Calculated properties

Q: What does HSE give for C5As4 [R3c] (at 4 gigapascals)?
A: The computed VBM–CBM gap is 0.00 eV.

Q: What does GW (G0W0@HSE06) give for CaAl2S4 [I422]?
A: The computed VBM–CBM gap is 5.72 eV.
When CaAl2S4 (Fddd) is measured, the band gap is 4.63 eV (single crystal, 300 K, optical energy gap).

Q: What does r²SCAN give for Ni2Fe5Mn [Pmmm]?
A: The computed VBM–CBM gap is 0.00 eV.

Q: What does M06-SX give for Cr3Sn2Se8 [C2/m]?
A: The computed VBM–CBM gap is 0.00 eV.

Task: estimate the HSE result for ordered AlP0.8Sb0.2 [R3m] (uniaxial [0001] strain of +1.5%).
Answer: computed VBM–CBM gap 0.50 eV

Task: estimate the r²SCAN result for BiSnAu2 [Pmma].
Answer: computed VBM–CBM gap 0.00 eV

Task: estimate the DFT-LDA result for orthorhombic ZnSiN2 [Pna21].
Answer: computed VBM–CBM gap 3.40 eV

Q: What does HSE12 give for PbCu2GeS2Se2 [C2] (with the lattice vectors of Cu2CdGeS2Se2)?
A: The computed VBM–CBM gap is 1.53 eV.